Simulation summary

Q: What does MACE-MPA-0 (machine-learned potential) give for MnPdPtNi9 (P4mm) (remark: without LO-TO splitting)?
A: The highest Γ-point phonon frequency is 240 1/cm.

Q: What does HSE06 hybrid DFT give for rock salt SrO (Fm-3m)?
A: The calculated E_g^dir is 5.076 eV.
As measured, SrO (Fm-3m) has a smallest direct gap of 5.79 eV (NaCl structure, 2 K, at X).

Q: What does PW91 give for Gd2AuSn4 (P-4m2)?
A: The calculated bandgap is 0.00 eV.

Task: estimate the DFT (PBEsol) result for Hf3Si4Ge7 (Cm).
Answer: formation energy -0.05 eV/atom

Task: estimate the DFT (PBEsol) result for cubic perovskite MgSnO3.
Answer: average volume per atom 12.7 Å^3/atom

Task: estimate the MACE-MPA-0 (machine-learned potential) result for rutile-type MgF2.
Answer: average volume per atom 11.4 Å^3/atom
In the lab, it shows a volume of 10.88 Å³/atom (diffraction).

Q: What does DFT (PBEsol) give for NaNbO3 (R3m)?
A: The a is 5.576 angstrom, the unit-cell parameter c is 6.879 angstrom, the D_calc is 4.408 g/cc, the average nearest-neighbor distance is 2.023 angstrom, the minimum first-shell coordination distance d_min of Nb is 1.892 angstrom and the longest Nb–neighbour distance in the first coordination sphere is 2.075 angstrom.
When NaNbO3 (natroniobite) is measured, the density is 4.4 g/cm³ (natural mineral).

Task: estimate the DFT (PBE) result for ZrCrNi2B2 (P-62m).
Answer: formation energy -0.43 eV/atom

Task: estimate the r2SCAN meta-GGA result for Cu2NiI6O18 (P-1).
Answer: highest spin magnetic moment among all atomic sites 1.660 Bohr magnetons

Task: estimate the GFN1-xTB (tight binding) result for a nanosheet of TiSSe (strained +3% along both in-plane axes).
Answer: min. optical phonon freq. at Γ (imag. as negative) 153.2 1/cm

Q: What does LAK give for VAlO3 (R-3) (-4.5% biaxial strain in the (0001) plane, other dimensions held)?
A: The magnetic moment is 0.40 μB per atom.

Q: What does DFT (PBE) give for InGaN2 (I-42d)?
A: The calculated E_g^dir is 0.313 eV.
As measured, In0.5Ga0.5N (alloy, wurtzite, P63mc) has a band gap of 1.75 eV (film, 295 K, optical absorption).

Q: What does PET-OMat-S (machine-learned potential) give for YNi2Si2 (I4/mmm) (+1.6% uniaxial strain parallel to [100])?
A: The E_strained − E_unstrained is 2.159 meV per atom and the σ (uniaxial, tension positive) is 2.919 GPa.

Task: estimate the MACE-MPA-0 (machine-learned potential) result for RuRhNiAl3 (P4mm).
Answer: average volume per atom 13.1 Å^3/atom

Q: What does r2SCAN meta-GGA give for Cs2PdF6 (Fm-3m) (-1% uniaxial strain parallel to [111])?
A: The a is 8.974 angstrom, the D_calc is 4.470 g/cc, the average nearest-neighbor distance is 2.203 angstrom, the minimum first-shell coordination distance d_min of Pd is 1.925 angstrom, the longest Pd–neighbour distance in the first coordination sphere is 1.925 angstrom and the mean transverse strain ε_trans is 0.318 %.
In experiments on unstrained Cs2PdF6 (cubic, Fm-3m), a = 9 Å (X-ray powder diffraction).

Q: What does GLLB-SC give for Mo2S3Te (P3m1)?
A: The direction-averaged hole mass m_h (harmonic mean) is 1.126 m_e.

Q: What does PET-OMAD-S (machine-learned potential) give for In3Ga2AlSb6 (C222)?
A: The formation energy is -0.09 eV/atom.

Task: estimate the DFT (PBEsol) result for Li3Ag3Sn2 (Pmm2) (under biaxial strain of +2% in the (001) plane).
Answer: a 4.790 angstrom, cell length b 6.087 angstrom, unit-cell parameter c 4.872 angstrom, D_calc 6.803 g/cc, average nearest-neighbor distance 2.821 angstrom and minimum first-shell coordination distance d_min of Li 2.797 angstrom

Task: estimate the DFT (PBEsol) result for Co2RuNi (Cmmm).
Answer: D_calc 10.31 g/cc, average nearest-neighbor distance 2.505 angstrom, a 5.010 angstrom, cell length b 7.121 angstrom, unit-cell parameter c 2.506 angstrom and average Ru-site bond length (12 nearest neighbors) 2.510 angstrom

Task: estimate the DFT (PBE) result for a sheet of SnS2 (-1.6% uniaxial strain along a shortest lattice vector).
Answer: valence band maximum below the vacuum level 6.72 eV

Q: What does PBE+D3(BJ) give for NaInCl4 (R-3m) (pressure: 1.5 GPa)?
A: The average volume per atom is 23.1 Å^3/atom.

Q: What does DFT (PBE) give for Li4CaCdGe2 (R-3m) (-1% biaxial strain in the (0001) plane)?
A: The a is 4.585 angstrom, the unit-cell parameter c is 23.55 angstrom, the D_calc is 3.781 g/cc, the average nearest-neighbor distance is 2.723 angstrom, the minimum first-shell coordination distance d_min of Li is 2.617 angstrom and the longest Li–neighbour distance in the first coordination sphere is 3.182 angstrom.

Q: What does LAK give for β′-AgZn (Pm-3m)?
A: The average volume per atom is 16.9 Å^3/atom.
In experiments on it, the volume is 15.72 Å³/atom (diffraction).

Q: What does DFT-LDA give for Si2CO6 (C2) (under biaxial strain of -1.5% in the (001) plane)?
A: The direction-averaged hole mass m_h (harmonic mean) is 2.886 m_e, the E_strained − E_unstrained is 2.661 meV per atom and the average of the two in-plane principal stresses (tension taken as positive) is -2.517 GPa.